Computed values

According to r²SCAN, LiCaAs (Pnma) has a lattice thermal conductivity along a at 300 K by the Boltzmann equation in r2SCAN of 5.64 W/(m K), a lattice thermal conductivity along b at 300 K by the Boltzmann equation in r2SCAN of 6.21 W/(m K), a lattice thermal conductivity along c at 300 K by the Boltzmann equation in r2SCAN of 4.04 W/(m K), a free path beyond which half of the heat is carried at 300 K by the Boltzmann equation in r2SCAN of 24.2 nm, a mean lattice thermal conductivity with one isotope of each element at 300 K by the Boltzmann equation in r2SCAN of 5.35 W/(m K) and a share of the heat-carrying phonons' scattering that is by four-phonon collisions at 300 K by the Boltzmann equation in r2SCAN of 11.0 %. At the r²SCAN level, W5N6 (P63/mcm, No. 193) (remark: without scattering by electrons; metallic, and in good metals electrons carry most of the heat; the lattice part leaves out scattering by electrons, so may be too high) shows a lattice thermal conductivity along a at 300 K by the Boltzmann equation in r2SCAN of 59.23 W/(m K), a lattice thermal conductivity along b at 300 K by the Boltzmann equation in r2SCAN of 59.23 W/(m K), a lattice thermal conductivity along c at 300 K by the Boltzmann equation in r2SCAN of 44.73 W/(m K), a mean lattice thermal conductivity with one isotope of each element at 300 K by the Boltzmann equation in r2SCAN of 68.12 W/(m K) and a lattice thermal conductivity in its best direction at 300 K by the Boltzmann equation in r2SCAN of 59.23 W/(m K). At the r²SCAN level, GaAl2P3 (Cc, No. 9) shows a lattice thermal conductivity along a at 300 K by the Boltzmann equation in r2SCAN of 38.48 W/(m K), a lattice thermal conductivity along b at 300 K by the Boltzmann equation in r2SCAN of 35.44 W/(m K), a lattice thermal conductivity along c at 300 K by the Boltzmann equation in r2SCAN of 40.09 W/(m K), a free path beyond which half of the heat is carried at 300 K by the Boltzmann equation in r2SCAN of 376.7 nm, a mean lattice thermal conductivity with one isotope of each element at 300 K by the Boltzmann equation in r2SCAN of 38.74 W/(m K) and a share of the heat-carrying phonons' scattering that is by four-phonon collisions at 300 K by the Boltzmann equation in r2SCAN of 5.0 %. According to r2SCAN+D4, SiSe (Cmc21) has a lattice thermal conductivity along a at 300 K by the Boltzmann equation in r2SCAN of 15.20 W/(m K), a lattice thermal conductivity along b at 300 K by the Boltzmann equation in r2SCAN of 1.16 W/(m K), a lattice thermal conductivity along c at 300 K by the Boltzmann equation in r2SCAN of 13.91 W/(m K), a share of the heat-carrying phonons' scattering that is by four-phonon collisions at 300 K by the Boltzmann equation in r2SCAN of 16.6 %, a free path beyond which half of the heat is carried at 300 K by the Boltzmann equation in r2SCAN of 22.6 nm and a mean lattice thermal conductivity with one isotope of each element at 300 K by the Boltzmann equation in r2SCAN of 10.45 W/(m K). At the r²SCAN level, chalcopyrite LiAlTe2 shows a lattice thermal conductivity along a at 300 K by the Boltzmann equation in r2SCAN of 6.41 W/(m K), a lattice thermal conductivity along b at 300 K by the Boltzmann equation in r2SCAN of 6.41 W/(m K), a lattice thermal conductivity along c at 300 K by the Boltzmann equation in r2SCAN of 8.59 W/(m K), a free path beyond which half of the heat is carried at 300 K by the Boltzmann equation in r2SCAN of 115.1 nm, a mean lattice thermal conductivity with one isotope of each element at 300 K by the Boltzmann equation in r2SCAN of 7.44 W/(m K) and a share of the heat-carrying phonons' scattering that is by four-phonon collisions at 300 K by the Boltzmann equation in r2SCAN of 14.4 %. At the r2SCAN+rVV10 level, Ca3Se2S (Cc, No. 9) shows a lattice thermal conductivity along a at 300 K by the Boltzmann equation in r2SCAN of 3.07 W/(m K), a lattice thermal conductivity along b at 300 K by the Boltzmann equation in r2SCAN of 2.68 W/(m K), a lattice thermal conductivity along c at 300 K by the Boltzmann equation in r2SCAN of 3.08 W/(m K), a free path beyond which half of the heat is carried at 300 K by the Boltzmann equation in r2SCAN of 15.9 nm, a mean lattice thermal conductivity with one isotope of each element at 300 K by the Boltzmann equation in r2SCAN of 2.96 W/(m K) and a share of the heat-carrying phonons' scattering that is by four-phonon collisions at 300 K by the Boltzmann equation in r2SCAN of 9.6 %. At the r²SCAN level, LiScS2 (R-3m, No. 166) shows a lattice thermal conductivity along a at 300 K by the Boltzmann equation in r2SCAN of 6.82 W/(m K), a lattice thermal conductivity along b at 300 K by the Boltzmann equation in r2SCAN of 6.82 W/(m K), a lattice thermal conductivity along c at 300 K by the Boltzmann equation in r2SCAN of 2.45 W/(m K), a free path beyond which half of the heat is carried at 300 K by the Boltzmann equation in r2SCAN of 14.3 nm, a mean lattice thermal conductivity with one isotope of each element at 300 K by the Boltzmann equation in r2SCAN of 5.39 W/(m K) and a share of the heat-carrying phonons' scattering that is by four-phonon collisions at 300 K by the Boltzmann equation in r2SCAN of 18.3 %. According to r²SCAN, BaGa2SiS6 (P1, No. 1) has a lattice thermal conductivity along a at 300 K by the Boltzmann equation in r2SCAN of 1.03 W/(m K), a lattice thermal conductivity along b at 300 K by the Boltzmann equation in r2SCAN of 1.13 W/(m K), a lattice thermal conductivity along c at 300 K by the Boltzmann equation in r2SCAN of 1.03 W/(m K), a free path beyond which half of the heat is carried at 300 K by the Boltzmann equation in r2SCAN of 19.7 nm, a mean lattice thermal conductivity with one isotope of each element at 300 K by the Boltzmann equation in r2SCAN of 1.10 W/(m K) and a share of the heat-carrying phonons' scattering that is by four-phonon collisions at 300 K by the Boltzmann equation in r2SCAN of 12.0 %. According to r²SCAN, Mg2CdZnS4 (I-42m, No. 121) has a lattice thermal conductivity along a at 300 K by the Boltzmann equation in r2SCAN of 10.87 W/(m K), a lattice thermal conductivity along b at 300 K by the Boltzmann equation in r2SCAN of 10.87 W/(m K), a lattice thermal conductivity along c at 300 K by the Boltzmann equation in r2SCAN of 8.06 W/(m K), a free path beyond which half of the heat is carried at 300 K by the Boltzmann equation in r2SCAN of 135.2 nm, a mean lattice thermal conductivity with one isotope of each element at 300 K by the Boltzmann equation in r2SCAN of 10.22 W/(m K) and a share of the heat-carrying phonons' scattering that is by four-phonon collisions at 300 K by the Boltzmann equation in r2SCAN of 10.8 %. At the r2SCAN+rVV10 level, In4GeS4 (Pa-3, No. 205) shows a lattice thermal conductivity along a at 300 K by the Boltzmann equation in r2SCAN of 3.90 W/(m K), a lattice thermal conductivity along b at 300 K by the Boltzmann equation in r2SCAN of 3.90 W/(m K), a lattice thermal conductivity along c at 300 K by the Boltzmann equation in r2SCAN of 3.90 W/(m K), a free path beyond which half of the heat is carried at 300 K by the Boltzmann equation in r2SCAN of 221.2 nm, a mean lattice thermal conductivity with one isotope of each element at 300 K by the Boltzmann equation in r2SCAN of 3.91 W/(m K) and a share of the heat-carrying phonons' scattering that is by four-phonon collisions at 300 K by the Boltzmann equation in r2SCAN of 6.3 %. According to r2SCAN+rVV10, ordered MgTe0.75Se0.25 (Pmm2, No. 25) has a lattice thermal conductivity along a at 300 K by the Boltzmann equation in r2SCAN of 10.99 W/(m K), a lattice thermal conductivity along b at 300 K by the Boltzmann equation in r2SCAN of 9.43 W/(m K), a lattice thermal conductivity along c at 300 K by the Boltzmann equation in r2SCAN of 9.43 W/(m K), a free path beyond which half of the heat is carried at 300 K by the Boltzmann equation in r2SCAN of 109.7 nm, a mean lattice thermal conductivity with one isotope of each element at 300 K by the Boltzmann equation in r2SCAN of 10.40 W/(m K) and a share of the heat-carrying phonons' scattering that is by four-phonon collisions at 300 K by the Boltzmann equation in r2SCAN of 15.2 %. At the r²SCAN level, Li2CaGeO4 (I-42m) shows a lattice thermal conductivity along a at 300 K by the Boltzmann equation in r2SCAN of 8.77 W/(m K), a lattice thermal conductivity along b at 300 K by the Boltzmann equation in r2SCAN of 8.77 W/(m K), a lattice thermal conductivity along c at 300 K by the Boltzmann equation in r2SCAN of 5.67 W/(m K), a free path beyond which half of the heat is carried at 300 K by the Boltzmann equation in r2SCAN of 20.6 nm, a mean lattice thermal conductivity with one isotope of each element at 300 K by the Boltzmann equation in r2SCAN of 7.90 W/(m K) and a share of the heat-carrying phonons' scattering that is by four-phonon collisions at 300 K by the Boltzmann equation in r2SCAN of 13.0 %. At the r2SCAN+rVV10 level, K4CdAs2 (R-3m, No. 166) shows a lattice thermal conductivity along a at 300 K by the Boltzmann equation in r2SCAN of 1.30 W/(m K), a lattice thermal conductivity along b at 300 K by the Boltzmann equation in r2SCAN of 1.30 W/(m K), a lattice thermal conductivity along c at 300 K by the Boltzmann equation in r2SCAN of 1.12 W/(m K), a free path beyond which half of the heat is carried at 300 K by the Boltzmann equation in r2SCAN of 18.7 nm, a mean lattice thermal conductivity with one isotope of each element at 300 K by the Boltzmann equation in r2SCAN of 1.25 W/(m K) and a share of the heat-carrying phonons' scattering that is by four-phonon collisions at 300 K by the Boltzmann equation in r2SCAN of 9.8 %. At the r²SCAN level, BaCrTeO6 (C2, No. 5) (remark: without scattering by spins) shows a lattice thermal conductivity along a at 300 K by the Boltzmann equation in r2SCAN of 4.00 W/(m K), a lattice thermal conductivity along b at 300 K by the Boltzmann equation in r2SCAN of 3.81 W/(m K), a lattice thermal conductivity along c at 300 K by the Boltzmann equation in r2SCAN of 2.23 W/(m K), a mean lattice thermal conductivity with one isotope of each element at 300 K by the Boltzmann equation in r2SCAN of 3.36 W/(m K) and a lattice thermal conductivity in its best direction at 300 K by the Boltzmann equation in r2SCAN of 4.00 W/(m K). According to r²SCAN, AgCd2AlS4 (I-42m) has a lattice thermal conductivity along a at 300 K by the Boltzmann equation in r2SCAN of 2.29 W/(m K), a lattice thermal conductivity along b at 300 K by the Boltzmann equation in r2SCAN of 2.29 W/(m K), a lattice thermal conductivity along c at 300 K by the Boltzmann equation in r2SCAN of 2.11 W/(m K), a free path beyond which half of the heat is carried at 300 K by the Boltzmann equation in r2SCAN of 82.7 nm, a mean lattice thermal conductivity with one isotope of each element at 300 K by the Boltzmann equation in r2SCAN of 2.24 W/(m K) and a share of the heat-carrying phonons' scattering that is by four-phonon collisions at 300 K by the Boltzmann equation in r2SCAN of 28.1 %. At the r²SCAN level, cubic K2LiAlF6 (Fm-3m, No. 225) shows a lattice thermal conductivity along a at 300 K by the Boltzmann equation in r2SCAN of 2.70 W/(m K), a lattice thermal conductivity along b at 300 K by the Boltzmann equation in r2SCAN of 2.70 W/(m K), a lattice thermal conductivity along c at 300 K by the Boltzmann equation in r2SCAN of 2.70 W/(m K), a free path beyond which half of the heat is carried at 300 K by the Boltzmann equation in r2SCAN of 10.3 nm, a mean lattice thermal conductivity with one isotope of each element at 300 K by the Boltzmann equation in r2SCAN of 2.70 W/(m K) and a share of the heat-carrying phonons' scattering that is by four-phonon collisions at 300 K by the Boltzmann equation in r2SCAN of 19.2 %. According to r2SCAN+rVV10, wurtzite-stannite Cu2CdGeS4 has a lattice thermal conductivity along a at 300 K by the Boltzmann equation in r2SCAN of 4.93 W/(m K), a lattice thermal conductivity along b at 300 K by the Boltzmann equation in r2SCAN of 3.59 W/(m K), a lattice thermal conductivity along c at 300 K by the Boltzmann equation in r2SCAN of 4.57 W/(m K), a free path beyond which half of the heat is carried at 300 K by the Boltzmann equation in r2SCAN of 137.0 nm, a mean lattice thermal conductivity with one isotope of each element at 300 K by the Boltzmann equation in r2SCAN of 4.42 W/(m K) and a share of the heat-carrying phonons' scattering that is by four-phonon collisions at 300 K by the Boltzmann equation in r2SCAN of 18.0 %. At the r²SCAN level, AgZn2GaSe4 (I-42m, No. 121) shows a lattice thermal conductivity along a at 300 K by the Boltzmann equation in r2SCAN of 3.14 W/(m K), a lattice thermal conductivity along b at 300 K by the Boltzmann equation in r2SCAN of 3.14 W/(m K), a lattice thermal conductivity along c at 300 K by the Boltzmann equation in r2SCAN of 3.05 W/(m K), a free path beyond which half of the heat is carried at 300 K by the Boltzmann equation in r2SCAN of 71.0 nm, a mean lattice thermal conductivity with one isotope of each element at 300 K by the Boltzmann equation in r2SCAN of 3.15 W/(m K) and a share of the heat-carrying phonons' scattering that is by four-phonon collisions at 300 K by the Boltzmann equation in r2SCAN of 21.0 %. At the r²SCAN level, CuMnGaS3 (Cm) (remark: without scattering by spins) shows a lattice thermal conductivity along a at 300 K by the Boltzmann equation in r2SCAN of 7.05 W/(m K), a lattice thermal conductivity along b at 300 K by the Boltzmann equation in r2SCAN of 8.55 W/(m K), a lattice thermal conductivity along c at 300 K by the Boltzmann equation in r2SCAN of 7.15 W/(m K), a mean lattice thermal conductivity with one isotope of each element at 300 K by the Boltzmann equation in r2SCAN of 7.71 W/(m K) and a lattice thermal conductivity in its best direction at 300 K by the Boltzmann equation in r2SCAN of 8.55 W/(m K). At the r²SCAN level, PdSnF6 (R-3, No. 148) (remark: without scattering by spins) shows a lattice thermal conductivity along a at 300 K by the Boltzmann equation in r2SCAN of 4.77 W/(m K), a lattice thermal conductivity along b at 300 K by the Boltzmann equation in r2SCAN of 4.77 W/(m K), a lattice thermal conductivity along c at 300 K by the Boltzmann equation in r2SCAN of 6.71 W/(m K), a mean lattice thermal conductivity with one isotope of each element at 300 K by the Boltzmann equation in r2SCAN of 5.44 W/(m K) and a lattice thermal conductivity in its best direction at 300 K by the Boltzmann equation in r2SCAN of 6.71 W/(m K). At the r2SCAN+rVV10 level, Ba3Sn2 (P43212, No. 96) shows a lattice thermal conductivity along a at 300 K by the Boltzmann equation in r2SCAN of 0.85 W/(m K), a lattice thermal conductivity along b at 300 K by the Boltzmann equation in r2SCAN of 0.85 W/(m K), a lattice thermal conductivity along c at 300 K by the Boltzmann equation in r2SCAN of 0.82 W/(m K), a free path beyond which half of the heat is carried at 300 K by the Boltzmann equation in r2SCAN of 20.6 nm, a mean lattice thermal conductivity with one isotope of each element at 300 K by the Boltzmann equation in r2SCAN of 0.84 W/(m K) and a share of the heat-carrying phonons' scattering that is by four-phonon collisions at 300 K by the Boltzmann equation in r2SCAN of 6.3 %. At the r²SCAN level, ZnBe3Te4 (P-43m, No. 215) shows a lattice thermal conductivity along a at 300 K by the Boltzmann equation in r2SCAN of 24.37 W/(m K), a lattice thermal conductivity along b at 300 K by the Boltzmann equation in r2SCAN of 24.37 W/(m K), a lattice thermal conductivity along c at 300 K by the Boltzmann equation in r2SCAN of 24.37 W/(m K), a free path beyond which half of the heat is carried at 300 K by the Boltzmann equation in r2SCAN of 140.6 nm, a mean lattice thermal conductivity with one isotope of each element at 300 K by the Boltzmann equation in r2SCAN of 27.54 W/(m K) and a share of the heat-carrying phonons' scattering that is by four-phonon collisions at 300 K by the Boltzmann equation in r2SCAN of 7.8 %. At the r²SCAN level, KAsTeO6 (P312, No. 149) shows a lattice thermal conductivity along a at 300 K by the Boltzmann equation in r2SCAN of 11.27 W/(m K), a lattice thermal conductivity along b at 300 K by the Boltzmann equation in r2SCAN of 11.27 W/(m K), a lattice thermal conductivity along c at 300 K by the Boltzmann equation in r2SCAN of 1.53 W/(m K), a free path beyond which half of the heat is carried at 300 K by the Boltzmann equation in r2SCAN of 27.1 nm, a mean lattice thermal conductivity with one isotope of each element at 300 K by the Boltzmann equation in r2SCAN of 8.12 W/(m K) and a share of the heat-carrying phonons' scattering that is by four-phonon collisions at 300 K by the Boltzmann equation in r2SCAN of 11.3 %. At the r2SCAN+rVV10 level, K2MgGeTe4 (I-42m) shows a lattice thermal conductivity along a at 300 K by the Boltzmann equation in r2SCAN of 0.88 W/(m K), a lattice thermal conductivity along b at 300 K by the Boltzmann equation in r2SCAN of 0.88 W/(m K), a lattice thermal conductivity along c at 300 K by the Boltzmann equation in r2SCAN of 2.12 W/(m K), a free path beyond which half of the heat is carried at 300 K by the Boltzmann equation in r2SCAN of 16.6 nm, a mean lattice thermal conductivity with one isotope of each element at 300 K by the Boltzmann equation in r2SCAN of 1.32 W/(m K) and a share of the heat-carrying phonons' scattering that is by four-phonon collisions at 300 K by the Boltzmann equation in r2SCAN of 10.5 %. At the r2SCAN+rVV10 level, AgInSnSe4 (I-4, No. 82) shows a lattice thermal conductivity along a at 300 K by the Boltzmann equation in r2SCAN of 2.01 W/(m K), a lattice thermal conductivity along b at 300 K by the Boltzmann equation in r2SCAN of 2.01 W/(m K), a lattice thermal conductivity along c at 300 K by the Boltzmann equation in r2SCAN of 2.03 W/(m K), a free path beyond which half of the heat is carried at 300 K by the Boltzmann equation in r2SCAN of 63.1 nm, a mean lattice thermal conductivity with one isotope of each element at 300 K by the Boltzmann equation in r2SCAN of 2.03 W/(m K) and a share of the heat-carrying phonons' scattering that is by four-phonon collisions at 300 K by the Boltzmann equation in r2SCAN of 19.3 %. In experiments on AgInSnSe4 (alloy, I-42d), the thermal conductivity is 0.47 W/(m K) (295 K). At the r²SCAN level, Li2HgSnTe4 (I-42m, No. 121) shows a lattice thermal conductivity along a at 300 K by the Boltzmann equation in r2SCAN of 1.87 W/(m K), a lattice thermal conductivity along b at 300 K by the Boltzmann equation in r2SCAN of 1.87 W/(m K), a lattice thermal conductivity along c at 300 K by the Boltzmann equation in r2SCAN of 1.14 W/(m K), a free path beyond which half of the heat is carried at 300 K by the Boltzmann equation in r2SCAN of 57.6 nm, a mean lattice thermal conductivity with one isotope of each element at 300 K by the Boltzmann equation in r2SCAN of 1.65 W/(m K) and a share of the heat-carrying phonons' scattering that is by four-phonon collisions at 300 K by the Boltzmann equation in r2SCAN of 26.3 %. At the r2SCAN+rVV10 level, monoclinic Ga2Se3 shows a lattice thermal conductivity along a at 300 K by the Boltzmann equation in r2SCAN of 5.62 W/(m K), a lattice thermal conductivity along b at 300 K by the Boltzmann equation in r2SCAN of 4.30 W/(m K), a lattice thermal conductivity along c at 300 K by the Boltzmann equation in r2SCAN of 6.18 W/(m K), a free path beyond which half of the heat is carried at 300 K by the Boltzmann equation in r2SCAN of 74.2 nm, a mean lattice thermal conductivity with one isotope of each element at 300 K by the Boltzmann equation in r2SCAN of 5.36 W/(m K) and a share of the heat-carrying phonons' scattering that is by four-phonon collisions at 300 K by the Boltzmann equation in r2SCAN of 9.5 %. Experiment gives Ga2Se3 (phase not stated) a thermal conductivity of 0.5 W/(m K) (298 K). Experiment gives Ga2Se3 (sphalerite, F-43m) a thermal conductivity of 0.51 W/(m K) (300 K, lattice part). At the r²SCAN level, ordered Cd0.2Zn0.8O (I-4m2, No. 119) shows a lattice thermal conductivity along a at 300 K by the Boltzmann equation in r2SCAN of 18.78 W/(m K), a lattice thermal conductivity along b at 300 K by the Boltzmann equation in r2SCAN of 18.78 W/(m K), a lattice thermal conductivity along c at 300 K by the Boltzmann equation in r2SCAN of 8.03 W/(m K), a free path beyond which half of the heat is carried at 300 K by the Boltzmann equation in r2SCAN of 33.5 nm, a mean lattice thermal conductivity with one isotope of each element at 300 K by the Boltzmann equation in r2SCAN of 16.27 W/(m K) and a share of the heat-carrying phonons' scattering that is by four-phonon collisions at 300 K by the Boltzmann equation in r2SCAN of 16.0 %. At the r²SCAN level, NiTiF6 (R-3, No. 148) (remark: without scattering by spins) shows a lattice thermal conductivity along a at 300 K by the Boltzmann equation in r2SCAN of 5.35 W/(m K), a lattice thermal conductivity along b at 300 K by the Boltzmann equation in r2SCAN of 5.35 W/(m K), a lattice thermal conductivity along c at 300 K by the Boltzmann equation in r2SCAN of 7.74 W/(m K), a mean lattice thermal conductivity with one isotope of each element at 300 K by the Boltzmann equation in r2SCAN of 6.17 W/(m K) and a lattice thermal conductivity in its best direction at 300 K by the Boltzmann equation in r2SCAN of 7.74 W/(m K). According to r²SCAN, Ag2InGaO4 (P-3m1, No. 164) has a lattice thermal conductivity along a at 300 K by the Boltzmann equation in r2SCAN of 11.18 W/(m K), a lattice thermal conductivity along b at 300 K by the Boltzmann equation in r2SCAN of 11.18 W/(m K), a lattice thermal conductivity along c at 300 K by the Boltzmann equation in r2SCAN of 17.65 W/(m K), a free path beyond which half of the heat is carried at 300 K by the Boltzmann equation in r2SCAN of 45.9 nm, a mean lattice thermal conductivity with one isotope of each element at 300 K by the Boltzmann equation in r2SCAN of 13.44 W/(m K) and a share of the heat-carrying phonons' scattering that is by four-phonon collisions at 300 K by the Boltzmann equation in r2SCAN of 14.3 %. At the r²SCAN level, Mo3Zn3N (Fd-3m, No. 227) (remark: without scattering by electrons; metallic, and in good metals electrons carry most of the heat; the lattice part leaves out scattering by electrons, so may be too high) shows a lattice thermal conductivity along a at 300 K by the Boltzmann equation in r2SCAN of 8.92 W/(m K), a lattice thermal conductivity along b at 300 K by the Boltzmann equation in r2SCAN of 8.92 W/(m K), a lattice thermal conductivity along c at 300 K by the Boltzmann equation in r2SCAN of 8.92 W/(m K), a mean lattice thermal conductivity with one isotope of each element at 300 K by the Boltzmann equation in r2SCAN of 10.74 W/(m K) and a lattice thermal conductivity in its best direction at 300 K by the Boltzmann equation in r2SCAN of 8.92 W/(m K). At the r2SCAN+rVV10 level, InS (P63/mmc) shows a lattice thermal conductivity along a at 300 K by the Boltzmann equation in r2SCAN of 15.64 W/(m K), a lattice thermal conductivity along b at 300 K by the Boltzmann equation in r2SCAN of 15.64 W/(m K), a lattice thermal conductivity along c at 300 K by the Boltzmann equation in r2SCAN of 2.20 W/(m K), a free path beyond which half of the heat is carried at 300 K by the Boltzmann equation in r2SCAN of 80.2 nm, a mean lattice thermal conductivity with one isotope of each element at 300 K by the Boltzmann equation in r2SCAN of 11.25 W/(m K) and a share of the heat-carrying phonons' scattering that is by four-phonon collisions at 300 K by the Boltzmann equation in r2SCAN of 15.6 %.